Q: What does HSE06 give for sodium rhenium oxide (Na2ReO3) (P63/mcm)?
A: The computed minimum vertical gap between the valence and conduction bands is 2.91 eV and the computed E_gap with SO coupling is 2.83 eV.

Q: What does HSE06 give for Zn3Al2S6 (C2)?
A: The computed minimum vertical gap between the valence and conduction bands is 3.96 eV.

Task: estimate the HSE06 result for scheelite-type lead tungstate.
Answer: computed minimum vertical gap between the valence and conduction bands 4.71 eV, computed E_gap with SO coupling 4.30 eV, theoretical density 8.25 g/cm^3 and decomposition energy ΔE_d (compound minus competing phases) -53 meV atom⁻¹
Experiment gives it a band gap of 3.9 eV (scheelite), an optical gap of 3.8 eV (Urbach fit of room-temperature absorption edge) and a density of 8.3 g/cm³ (scheelite, single crystal).

Task: estimate the HSE06 result for lithium azide (C2/m).
Answer: computed minimum vertical gap between the valence and conduction bands 5.51 eV

Task: estimate the HSE06 result for barium scandium oxide (Ba2Sc2O5) (Ima2).
Answer: computed minimum vertical gap between the valence and conduction bands 4.20 eV and computed E_gap with SO coupling 4.19 eV

Task: estimate the r2SCAN+U result for magnesium titanium oxide (MgTi3O6) (R-3).
Answer: computed minimum vertical gap between the valence and conduction bands 1.09 eV

Q: What does HSE06+D3 give for Ag2 Ge1 Mg1 Te4 (I-42m)?
A: The computed minimum vertical gap between the valence and conduction bands is 0.92 eV, the computed E_gap with SO coupling is 0.68 eV, the theoretical density is 5.63 g/cm^3 and the decomposition energy ΔE_d (compound minus competing phases) is 80 meV atom⁻¹.

Task: estimate the HSE06 result for silver scandium fluoride (Ag6ScF12) (R-3).
Answer: computed minimum vertical gap between the valence and conduction bands 0.25 eV

Q: What does HSE06+D3 give for Ge1 Li2 Se4 Sr1 (I-42m)?
A: The computed minimum vertical gap between the valence and conduction bands is 2.13 eV, the computed E_gap with SO coupling is 2.12 eV, the theoretical density is 4.49 g/cm^3 and the decomposition energy ΔE_d (compound minus competing phases) is -44 meV atom⁻¹.

Q: What does HSE06 give for orthorhombic potassium aluminate?
A: The computed minimum vertical gap between the valence and conduction bands is 5.79 eV, the theoretical density is 2.83 g/cm^3 and the decomposition energy ΔE_d (compound minus competing phases) is -146 meV atom⁻¹.

Q: What does r2SCANh give for CdSiN2 (Pna21)?
A: The computed minimum vertical gap between the valence and conduction bands is 3.26 eV, the computed E_gap with SO coupling is 2.72 eV, the theoretical density is 5.94 g/cm^3 and the decomposition energy ΔE_d (compound minus competing phases) is 19 meV atom⁻¹.

Task: estimate the HSE06 result for magnesium hafnium oxide (MgHf2O5) (Cmcm).
Answer: computed minimum vertical gap between the valence and conduction bands 6.44 eV, theoretical density 7.22 g/cm^3 and decomposition energy ΔE_d (compound minus competing phases) 25 meV atom⁻¹

Task: estimate the HSE06 result for terbium bismuth telluride (TbBiTe3) (R3m) (remark: 4f levels left out).
Answer: computed minimum vertical gap between the valence and conduction bands 1.47 eV

Q: What does r2SCANh give for mercury gold aluminum selenide (Hg2AuAlSe4) (I-42m)?
A: The computed minimum vertical gap between the valence and conduction bands is 0.36 eV, the theoretical density is 7.34 g/cm^3 and the decomposition energy ΔE_d (compound minus competing phases) is 65 meV atom⁻¹.

Task: estimate the HSE06 result for silver zinc indium telluride (AgZn2InTe4) (I-4).
Answer: computed minimum vertical gap between the valence and conduction bands 1.33 eV and computed E_gap with SO coupling 1.05 eV

Task: estimate the HSE06 result for I2 O8 Pr2 Ti3 (Pbcn) (remark: 4f levels left out).
Answer: computed minimum vertical gap between the valence and conduction bands 3.15 eV and computed E_gap with SO coupling 2.97 eV